DFT results

- orthorhombic Ga<sub>2</sub>Al<sub>3</sub>P<sub>2</sub>As<sub>3</sub> (Imm2), (100) slab, 6.0 Å thin film: PBE mean nearest-neighbour (NN) spacing 2.400 Å, film thickness measured between the outermost atomic centers 4.556 Å, minimum distance between any two atoms 2.341 Å
- tetragonal HfSi<sub>5</sub>N<sub>8</sub> (I-4), neutral N vacancy (V<sub>N</sub>) (next to 3 Si), 28-atom supercell, referenced to the pure elements: PBEsol (remark: doubtful) E<sub>form</sub> 4.94 eV
- trigonal NbSiC<sub>2</sub> (P3m1), P substitutional on Si (P<sub>Si</sub>) (site 1 of 3), 1 out of 9: r2SCAN average DOS within approximately ±0.4 eV of the Fermi level 0.346 states/eV per atom
- monoclinic MgV<sub>2</sub>O<sub>6</sub> (C2/m), neutral vanadium vacancy (Vac<sub>V</sub>), 27-atom supercell, referenced to the pure elements: r2SCAN (remark: doubtful: it includes the strain energy of another functional's geometry) E<sub>form</sub> 11.41 eV
- ilmenite CdSnO<sub>3</sub> (R-3): PBE (remark: doubtful) c-axis length 15.28 Å; vs observed: a = 5.453, c = 14.96 Å
- AgCuAl2 (Pmmm), neutral Al vacancy, 32-atom cell: PBEsol average DOS within approximately ±0.4 eV of the Fermi level 0.294 states/eV per atom
- ThAlPt2 (Cmcm): r2SCAN ΔH<sub>f</sub> -1.12 eV/atom
- YRu3AlSi (P-6m2): PBE average DOS within approximately ±0.4 eV of the Fermi level 0.934 states/eV per atom
- orthorhombic HfTa<sub>2</sub>NbC<sub>4</sub> (Cmmm), neutral Hf vacancy (V<sub>Hf</sub>), 32-atom supercell, referenced to the pure elements: PET-OMAD-S (machine-learned potential) E<sub>form</sub> 5.89 eV
- monoclinic Ga<sub>5</sub>AlN<sub>6</sub> (Cm): PBEsol cell length a 11.69 Å, lattice constant b 3.172 Å, c-axis length 7.534 Å
- TiAu, slab cut parallel to the (110) plane, ~7 Å thick, outermost Au replaced by Pd: LDA (remark: doubtful) work function 3.87 eV
- Ti2N2ClBr (Pmm2), sheet, 1 layer: PBE+D3(BJ) ΔH<sub>f</sub> -1.52 eV/atom